crystal & symmetry & case & functional & result & experiment \\
\hline
Sc2Ag & I4/mmm & - & MS1 & density of states within about 0.2 eV of the Fermi energy 1.671 states/eV per atom; mean magnitude of the group velocity on the Fermi surface 2.315 10⁵ m/s & - \\
V5Ti4 & I4/mmm, no. 139 & - & PET-OMat-S (machine-learned potential) & enthalpy of formation 0.07 eV/atom & - \\
Ni2FeMn3 & P4/mmm, no. 123 & - & DFT-PBEsol & density of states within about 0.2 eV of the Fermi energy 0.953 states/eV per atom; spin polarization near the Fermi level 8.56 %; maximum local spin moment 3.390 μ_B; magneto-crystalline anisotropy energy per atom (positive values indicate an easy axis) 0.001 meV/atom; magnetocrystalline anisotropy constant K (K > 0 for an easy axis) 0.018 MJ/m³; atomic orbital magnetic moment (most magnetic element) 0.013 μ_B & - \\
Ga3Zr & I4/mmm, no. 139 & - & DFT-PBEsol & mean atomic volume 16.9 Å^3/atom & volume 17.21 Å³/atom (diffraction) \\
C8H7BrS2 & P-1, no. 2 & - & r²SCAN+D3(BJ)-ATM & calculated minimum direct band gap 1.386 eV & - \\
Ag3Ta5 & C2/m, no. 12 & -0.8% biaxial strain in the (010) plane & DFT (r2SCAN) & mean atomic volume 17.6 Å^3/atom & - \\
GaNi2Mo & P4/mmm, no. 123 & - & MS2 & mean atomic volume 12.2 Å^3/atom & - \\
Al5InP2As4 & Cm, no. 8 & - & GW (G₀W₀@PBEsol) & calculated minimum direct band gap 2.080 eV & - \\